First-principles data

Calculations on Zr3CdAl in Cmcm with r²SCAN yield a density ρ of 6.55 g/cm3, a crystal binding energy relative to isolated atoms of 4.63 eV/atom and a DOS at EF of 0.762 per eV per atom.

Calculations on YGeI in P-3m1, #164 with r2SCAN+rVV10, for the best-conducting or the mean polarisation yield a lowest plasmon energy (best-conducting or mean polarization) of 15.75 eV.

Calculations on alpha-CsSnI3 with optB86b-vdW yield a density ρ of 4.50 g/cm3.

With r²SCAN, we obtain for MgRh3B4 in P63/m a ΔHf of -0.38 eV/atom.

Calculations on Zn2SnGeN4 in Pmn21 (temperature: 300, mass of: Ge, mass: 118.7) with Boltzmann equation in r2SCAN, with Ge's mass set to 118.7 yield an average lattice thermal conductivity at 300 K (BTE, r2SCAN) with the atomic mass of one element changed of 49.55 W/m-K, a lattice thermal conductivity along the most conductive direction at 300 K (BTE, r2SCAN, atomic mass of one element changed) of 54.29 W/m-K, a κ_lat along the lowest-conductivity axis (T = 300 K, BTE, r²SCAN, mass of one atomic species changed) of 41.96 W/m-K, a ratio of maximum to minimum directional lattice thermal conductivity at 300 K from the Boltzmann transport equation with r2SCAN and an altered atomic mass for one element of 1.29, an orientationally averaged lattice thermal conductivity κl at 300 K with monoisotopic elements and mass substitution on one species (Peierls–Boltzmann equation, r2SCAN) of 57.02 W/m-K and an average frequency-normalised phonon broadening at 300 K from Boltzmann transport in r2SCAN with a modified mass for one element of 0.4 %.

With HSE, we obtain for Tl3OCl in R-3, #148 a magnetic moment per atom of 0.00 μB per atom.

Calculations on CsP2 (cesium phosphide) in P2_1/m, #11 with r2SCAN+rVV10, from the Fermi surface yield an average plasma frequency of 1.89 eV.

Calculations on Cs2GaIBr6 in C2/c, #15 with r2SCAN+rVV10 yield a density ρ of 4.15 g/cm3 and a crystal binding energy relative to isolated atoms of 2.77 eV/atom.

With derived from a calculation of masses (PBEsol's bands fitted to HSE06's, with spin-orbit coupling), we obtain for AlSiTe3 in P-31m, #162 (carriers: electrons) a limited conduction-band DOS effective mass from HSE06 of 0.56 m₀.

Calculations on SrTa2O6 in P-31m with PBEsol, at 300 K with vibrations yield an atomic volume at 300 K with phonon contributions (PBEsol) of 14.39 Å³/atom. Experimentally, SrTa2O6 (Pnma) has a volume of 13.12 Å³/atom (diffraction).

With strained cells' stresses (r2SCAN), we obtain for Li2MgH4 (lithium magnesium hydride) in Cmmm, #65 (temperature: 600, bands: hse06, carriers: holes, doping: 21) a longitudinal elastic constant cl (input to AMSET) of 63 GPa.

Calculations on CdXe3 in P6_3/mmc, #194 with r2SCAN+rVV10 yield a theoretical Eg of 3.67 eV.

With r2SCAN, averaged at 300 K, we obtain for LuOI in P4/nmm, #129 a ⟨mh*⟩ of 0.66 m₀.

Calculations on the Li-Pd-Pt-Cu compound LiPdPtCu in P4/nmm, #129 with r²SCAN yield a magnetic moment per atom of 0.00 μB per atom.

With r2SCAN+rVV10, we obtain for LaAuBi2 in P4/nmm a V/N of 27.6 Å³/atom.

Calculations on the Y-Ga compound Y5Ga3 in C2/m, #12 with r²SCAN yield a ⟨ε2^inter⟩ (λ = 800–2500 nm) of 32.4, a mean absorption cross section per unit volume of a small sphere in water at wavelengths from 700 to 1350 nm of 6.1 μm² per μm³ and a mean absorption cross section per unit volume of a small sphere in water at wavelengths from 400 to 700 nm of 21.2 μm² per μm³.

Calculations on Na2SnO3 (sodium tin oxide) in C2/m, #12 with r2SCAN+rVV10 yield a static dielectric constant ε0 of 8.4.

Calculations on Ag3SeBr in P2_1/m, #11 with the Wannier-Mott model (on r2SCAN's masses and permittivity) yield an a_exc (Wannier-Mott) of 7.6 angstrom and an exciton binding energy in the hydrogenic Wannier model of 0.106 eV.

With GGA-PBE, we obtain for the Li-Zn-Al compound LiZn2Al in Fm-3m, #225 a ΔHf of -0.14 eV/atom.

Calculations on the Li-Cd-Pb-Bi compound Li2Cd3PbBi4 in P4/mmm, #123 with r2SCAN, from the optical spectrum yield a free-carrier plasma frequency ωp of 7.25 eV.

Calculations on the Ca-Mg-Pb compound CaMgPb2 in Fm-3m, #225 with r²SCAN yield a ΔHf of -0.36 eV/atom.

Calculations on Mo3Ru in Pm-3n with r²SCAN yield a density ρ of 10.60 g/cm3, an energy above the lowest-energy combination of other phases of 72 meV/atom, a crystal binding energy relative to isolated atoms of 5.74 eV/atom and a DOS at EF of 1.00 per eV per atom.

With r²SCAN, we obtain for the Sc-Zr-Ni-Cu compound Sc2Zr12Ni10Cu41 in P-6, #174 a resistivity × mean free path (ρλ) of 43.9 10⁻¹⁶ Ω m², a product of bulk resistivity and mean free path along the most favourable axis of 30.8 10⁻¹⁶ Ω m², a ρλ along the worst axis of 55.7 10⁻¹⁶ Ω m² and a transport spin polarisation Pt (negative for minority spin) of 0.0 %.

With HSE, we obtain for MgInCl3 (magnesium indium chloride) in Pm-3m, #221 a theoretical smallest valence-to-conduction band separation at the same k-point of 4.35 eV.